Computed values

Calculations on monoclinic lithium lead manganese oxide (Li₄PbMnO₆) (space group C2) with Boltzmann equation in r2SCAN+U (remark: without scattering by spins) yield a κL,max/κL,min (r2SCAN+U, 300 K) of 1.4, a smallest eigenvalue of the κ_lat tensor (r2SCAN+U, T = 300 K) of 2.16 W m-1 K-1 and an average lattice thermal conductivity at 300 K from the Boltzmann transport equation with r2SCAN+U of 2.52 W m-1 K-1.
Calculations on gamma′-Ni3Al (space group Pm-3m) with DFT (r2SCAN) yield a maximum magnetic moment on an individual atom of 0.36 μB, a magnetization of 0.24 T, a magnitude of the spin polarisation P at the Fermi energy of 60 % and an energy by which FM order is favored over the best competing order of 27 meV per magnetic atom. In experiments on it, the ordered moment is 0.075 μB (cubic Cu3Au type (L1_2), for Ni, magnetisation) and the saturation moment per atom is 0.0575 μB (L12).
With DFT (r2SCAN), we obtain for monoclinic sodium zinc tin oxide (Na₂ZnSnO₄) (space group P2/m) a formation energy of -1.82 eV atom⁻¹.
Calculations on the rhombohedral MgCN₂ (011̄2) surface (space group R3̄m) with r2SCAN+rVV10 yield a γ_surf of 0.69 J/m².
Calculations on rhombohedral zinc indium tin oxide (ZnIn₂SnO₆) (space group R3) with ensemble Monte Carlo (on r2SCAN's valleys corrected by HSE06) yield a mean electron velocity over the first 50 nm of travel (E = 300 kV/cm) of 2.72 10⁷ cm/s and an electron drift velocity at 300 kV/cm of 2.76 10⁷ cm/s.
With DFT (r2SCAN), we obtain for the tetragonal intermetallic HfW₇ (312) surface (space group P4/mmm) a vacuum work function of 4.10 eV.
With r2SCAN+rVV10, we obtain for trigonal calcium aluminum sulfide (Ca₂Al₂S₅) (space group P3̄m1) a net spin moment of 0.00 μB/atom.
With the Bethe-Salpeter equation for an X-ray absorption spectrum (on r2SCAN's bands), we obtain for rhombohedral magnesium hafnium oxide (MgHfO₃) (space group R3̄) a σ_abs at the first O K-edge XAS peak (BSE) of 1.64 Mb.
Calculations on PrPd4Ag (space group P4/mmm) with DFT (r2SCAN) yield a V/N of 17.7 Å3/atom.
With Boltzmann transport at a constant relaxation time (r2SCAN's bands fitted to HSE06's, with spin-orbit coupling), we obtain for monoclinic Cu₂CdGeTeS₃ (space group Cm) (temperature: 600, bands: hse06, doping: 19) a thermoelectric power from the band structure alone for 10¹⁹ electrons/cm³ at 600 K of -183 μV/K, an electron conductivity effective mass at 600 K and a carrier concentration of 10¹⁹ cm⁻³ of 0.21 m_e, an n-type complexity factor Nv*K* at 600 K and n = 10¹⁹ cm⁻³ of 0.9, a maximum n-type power factor at 600 K (τ = 10 fs) of 6.8 μW/(cm K²), a maximum n-type power factor along the best axis at 600 K (τ = 10 fs) of 10.4 μW/(cm K²) and an n-type power factor anisotropy at 600 K (best-axis peak over worst-axis value at the same doping) of 1.9.
With hybrid DFT (HSE06), we obtain for tetragonal Ag₂ZnGeTe₄ (space group I4̄) a computed lowest direct bandgap of 0.90 eV and a computed band gap including spin-orbit coupling of 0.68 eV.
With Boltzmann equation in r2SCAN, we obtain for tetragonal magnesium manganese telluride (MgMnTe₂) (space group I4̄2d) (temperature: 300) an average relative linewidth ⟨Γ/ω⟩ at 300 K from the r2SCAN phonon Boltzmann equation of 0.97 % and a wave-like tunneling fraction of the lattice thermal conductivity at 300 K from the Boltzmann transport equation with r2SCAN of 1.60 %.
Calculations on monoclinic ordered Sc₀.₂₅Al₀.₇₅N (space group Cm) with hybrid DFT (HSE06) yield a computed lowest direct bandgap of 5.10 eV, a ρ_calc of 3.34 g cm⁻³ and a formation energy ΔEcp relative to the most competing phases of 156 meV atom⁻¹.
With hybrid DFT (HSE06), we obtain for La4O4S3 (space group Amm2) a formation energy of -3.03 eV atom⁻¹.
With r2SCAN+rVV10, we obtain for rhombohedral CdGa₄As₄S (space group R3m) a V/N of 22.9 Å3/atom.
With DFT (r2SCAN), we obtain for the monoclinic Ba₂ZnTeO₆ (100) surface (space group C2/m) a γ_surf of 0.86 J/m².
Calculations on trigonal barium magnesium phosphide (BaMg₂P₂) (space group P3̄m1) with derived from AMSET without the carriers' screening of phonons (r2SCAN's bands fitted to HSE06's, with spin-orbit coupling), and from the phonons' Boltzmann equation (r2SCAN) yield a peak n-type ZT at 900 K with the lattice thermal conductivity scaled from 300 K of 0.569.
Calculations on Hf5Si4 (space group P41212) with r2SCAN, harmonic yield a phonon cutoff frequency from r2SCAN of 414 1/cm, a lowest wavenumber of the cell-doubling phonons calculated with r2SCAN (negative if imaginary) of 36 1/cm, a ratio of upper to lower edge energy of the lowest-energy phonon gap with the r2SCAN meta-GGA (taken as 1 if gapless) of 1.38 and a r2SCAN harmonic volumetric specific heat at 298 K of 2.109 MJ/(m³·K).
Calculations on the (101) surface of Ag2BeGeS4 (space group I-4) with DFT (r2SCAN) yield a γ_surf of 0.46 J/m².
With DFT (r2SCAN), we obtain for tetragonal scandium nitride (Sc₂N) (space group I4₁/amd) a maximum magnetic moment on an individual atom of 0.15 μB, a magnetization of 0.18 T, a magnitude of the spin polarisation P at the Fermi energy of 6 % and an energy by which FM order is favored over the best competing order of 11 meV per magnetic atom.
With r2SCAN+rVV10, we obtain for orthorhombic intermetallic Ba₄Ag₃Zn (space group Pmm2) a modulus of rigidity of 9 GPa and an elastic modulus of 23 GPa.
With r2SCAN, of the electrons alone, at long wavelengths, we obtain for orthorhombic lithium titanium oxide (Li₄TiO₄) (space group Cmcm) an optical birefringence of 0.057 and a refraction index of 1.762.
Calculations on monoclinic magnesium nickel bromide (MgNiBr₄) (space group C2/m) with hybrid DFT (HSE06) yield a computed lowest direct bandgap of 3.68 eV and a computed band gap including spin-orbit coupling of 3.61 eV.
With DFT (r2SCAN), we obtain for the orthorhombic intermetallic Nb₅Bi (130) surface (space group Cmmm) a γ_surf of 1.79 J/m².
Calculations on SmAlO3 (space group Pnma) with PBE0 (remark: 4f moments left out) yield a net spin moment of 0.00 μB/atom.
With DFT (r2SCAN), we obtain for the (100) surface of Ca2Sn3O8 (space group C2/m) an IP of 4.43 eV.
Calculations on tetragonal lanthanum tantalum nitride (La₄TaN₅) (space group I4/m) with DFT (r2SCAN) yield a modulus of rigidity of 77 GPa and an elastic modulus of 195 GPa.
With r2SCAN+U+rVV10 with independent particles and r2SCAN+U+rVV10's gap, we obtain for rhombohedral lithium molybdenum bromide (Li₂MoBr₆) (space group R3̄) a spread in the absorption edge across light polarizations of 0.17 eV and an ion-clamped dielectric constant within the independent-particle approximation (IPA) of 5.83.
Calculations on hexagonal nickel silicide (Ni₅Si₃) (space group P6₃/mcm) with DFT (r2SCAN) yield a twice the first moment of the Eliashberg function α²F(ω) of 150 meV² and an ω_log (r2SCAN, with any SOC correction) of 16.4 meV.
With DFT (r2SCAN), we obtain for the (041) surface of Ga (space group C2/c) a γ_surf of 0.54 J/m². Experiment gives Ga (Cmce) a mean surface energy of 0.767 J/m² (283 to 293 K).
Calculations on rhombohedral lanthanum magnesium manganese oxide (La₂MgMnO₆) (space group R3̄) with DFT (r2SCAN) yield a ρ_calc of 6.46 g cm⁻³, a formation energy ΔEcp relative to the most competing phases of -74 meV atom⁻¹ and a cohesive energy (E_coh) of 6.18 eV atom⁻¹.
Calculations on CuCrTeO6 (space group P42nm) (temperature: 300) with Boltzmann equation in PET-OMat, on a structure that the potential relaxed and DFT didn't (remark: without scattering by electrons or spins) yield a κL along b at 300 K (BTE, MLIP) of 15.76 W m-1 K-1 and a c-axis lattice thermal conductivity at 300 K from the Boltzmann transport equation with a machine-learned potential of 17.83 W m-1 K-1.